compound; space group; theory; remark; spin moment at the Ir site [μ_B]; observed
B2 LuIr; -; RPBE; -; 0.00; -
HoIr; Pm-3m; RPBE; 4f moments left out; 0.00; -
post-perovskite CaIrO3; -; PBE0; -; 0.48; -
honeycomb Li2IrO3; -; PBE+D3; -; 0.46; ordered moment = 0.4 μB (for Ir, 5.9 K, neutron powder diffraction)
B2 ZrIr; -; PBEsol; -; 0.00; -